Simulation summary

At the r²SCAN level, Pd substituting for Cd in Cu2CdGeTe4 in I-42m (1 in 4) shows a calculated highest occupied to lowest unoccupied eigenvalue gap of 0.000 eV.
Measurements on bulk HfO2 (monoclinic, P21/c) find a smallest direct gap of 5.61 eV (powder, 300 K, diffuse reflectance). According to mBEEF, a (100)-oriented surface of monoclinic HfO₂ (15.1-Å-thick slab) has a calculated minimum direct band gap of 4.242 eV.